First-principles data

Calculations on W3MoSe8 (space group P-6m2) (uniaxial [1-100] strain of -0.75%) with rev-vdW-DF2 yield a strain energy E_s of 0.658 meV atom⁻¹ and a uniaxial stress σ (positive in tension) of -1.331 GPa. With DFT-r2SCAN, we obtain for Hf2TiWSi8 (space group C222) (remark: doubtful: it includes the strain energy of another functional's geometry) a ΔH_f of -0.40 eV per atom. Calculations on Fe5Ni (space group R-3m) with DFT-PBE yield a total magnetic moment per atom of 2.30 μ_B/atom. With PET-OMAD-S (machine-learned potential), we obtain for W2Ta2Si3Ge (space group Pmm2) a V/N of 15.3 Å³ per atom. With DFT-PBE, we obtain for hcp Li (space group P63/mmc) a V/N of 20.3 Å³ per atom. In the lab, it shows a volume of 21.34 Å³/atom (78 K, diffraction). Calculations on cubic SrSnO3 (space group Pm-3m) (at a pressure of 2.5 GPa) with DFT-r2SCAN yield a V/N of 13.2 Å³ per atom. As measured, SrSnO3 (Pnma) at ambient pressure has a volume of 13.13 Å³/atom (diffraction). With LAK, we obtain for spinel CdCr2S4 (space group Fd-3m) (spins antiparallel between neighbouring (001) planes) a computed energy band gap of 1.82 eV. When CdCr2S4 (spinel, Fd-3m) is measured, the optical gap is 1.57 eV (absorption edge). Calculations on ZnSiBi2 (space group P4/mmm) with MACE-MPA-0 (machine-learned potential) (remark: without LO-TO splitting) yield a highest optical phonon frequency at Γ of 98 cm⁻¹. With PET-MAD-S 1.6 (machine-learned potential), we obtain for CdIn2Se4 (space group Aem2) an energy per atom referenced to the I-4 atomic arrangement of 11.87 meV atom⁻¹. With LDA+U, we obtain for BiMn2ScO6 (space group R3) ((0001) in-plane biaxial strain of -0.8%) a V/N of 11.2 Å³ per atom. Calculations on ZrTiO4 (space group Pmc21) with DFT-PBEsol yield a V/N of 18.4 Å³ per atom. With PBE+U, we obtain for Sr9Mg2Gd2Si10 (space group C2/m) a cell parameter a of 19.28 angstrom, a lattice constant b of 4.693 angstrom, a unit cell dimension c of 14.79 angstrom and a β angle of the conventional unit cell of 112.6 °. Calculations on hexagonal ZnTe (space group P63mc) with DFT-PBE (remark: without LO-TO splitting) yield a highest optical phonon frequency at Γ of 170 cm⁻¹. When ZnTe (zinc blende, F-43m) is measured, the highest zone-centre phonon is 177 cm⁻¹ (single crystal, 300 K, off-resonance Raman). Calculations on MgNiH2 (space group P4/mmm) ((001) in-plane biaxial strain of +1%) with DFT-PBEsol yield a computed energy band gap of 0.00 eV. With BLYP, we obtain for Pd2GeSi (space group C222) (remark: doubtful: it includes the strain energy of another functional's geometry) a ΔH_f of 0.02 eV per atom. With HSE06@PBE, we obtain for a two-dimensional crystal of CaH2O2 (isotropic in-plane strain of -3%) a computed direct gap E_g,dir of 5.360 eV. With PBE+D3(BJ), we obtain for In3Ga5TeSe7 (space group Cm) (+2.4% biaxial (100) strain at constant perpendicular cell length) a computed energy band gap of 0.15 eV. Calculations on LiMn11O17 (space group R3m) with PBE+U yield a cell parameter a of 6.041 angstrom and a unit cell dimension c of 37.18 angstrom. Calculations on beta-SnS (space group Cmcm) with PET-MAD-S 1.6 (machine-learned potential) (remark: doubtful: it includes the strain energy of another functional's geometry) yield a relative energy E_rel (reference: Pnma structure) of 25.40 meV atom⁻¹. With DFT-PBEsol, we obtain for TaWMo4P6 (space group Pmm2) (+1.6% biaxial strain in the (010) plane, other dimensions held) a nearest-neighbor distance averaged over all atoms of 2.466 angstrom, a minimum first-shell coordination distance d_min of P of 2.458 angstrom and a longest P–neighbour distance in the first coordination sphere of 2.513 angstrom. With PET-OMat-S+D3(BJ) (machine-learned potential), we obtain for orthorhombic MgGeN2 (space group Pna21) (-3% biaxial (001) strain at constant perpendicular cell length) a strain energy E_s of 27.29 meV atom⁻¹ and a direction-averaged in-plane stress σ_ip (positive for tension) of -13.28 GPa. Calculations on GeSi2O6 (space group C2) (uniaxial [001] strain of -1.6%) with DFT-PBEsol yield a strain energy E_s of 1.068 meV atom⁻¹ and a uniaxial stress σ (positive in tension) of -1.509 GPa. Calculations on Mg2CdO3 (space group C2/m) with HSE06@PBE yield a computed direct gap E_g,dir of 3.932 eV. With DFT-PBE, we obtain for NiCo2Ag (space group P4/mmm) a DOS within ~0.2 eV of E_F of 1.411 states/eV per atom, an average band velocity magnitude at E_F of 2.398 10⁵ m/s, a spin polarization ratio near the Fermi energy of -78.63 %, a highest spin moment of any atom of 1.778 μ_B, a direction-averaged ω_p of 6.179 eV and a ħω_p,ab of 6.046 eV. With PBE+U, we obtain for RbMnW2O8 (space group C2/c) a V/N of 19.3 Å³ per atom. With DFT (LDA), we obtain for Zr3Si5C8 (space group P-4) ((100) in-plane biaxial strain of +1%) a unit cell dimension c of 9.033 angstrom, a calculated density of 4.352 g/cm^3, a nearest-neighbor distance averaged over all atoms of 1.944 angstrom, a minimum first-shell coordination distance d_min of C of 1.890 angstrom, a longest C–neighbour distance in the first coordination sphere of 2.153 angstrom and an out-of-plane strain ε_⊥ for the (100) orientation of -1.156 %. With GW (G0W0 from PBEsol), we obtain for rock-salt ZnO (space group Fm-3m) a computed energy band gap of 2.12 eV. Experiment gives ZnO (phase not stated) a band gap of 3.4 eV (Zn-excess phosphor). Calculations on Cu4Ti3Al (space group Im-3m) with EAM (force field) (remark: without LO-TO splitting) yield a highest optical phonon frequency at Γ of 290 cm⁻¹. Calculations on MgSnN2 (space group R3m) ((11-20) in-plane biaxial strain of +2%) with DFT-PBEsol yield a V/N of 14.5 Å³ per atom. Calculations on Al2AsSb (space group P-4m2) with PBE+D3 yield a V/N of 26.4 Å³ per atom. Calculations on CaMgO2 (space group P4/mmm) with revPBE+D3(BJ) yield a computed energy band gap of 3.11 eV. With r2SCANh, we obtain for NaAgTe (space group P4/nmm) a computed energy band gap of 1.45 eV.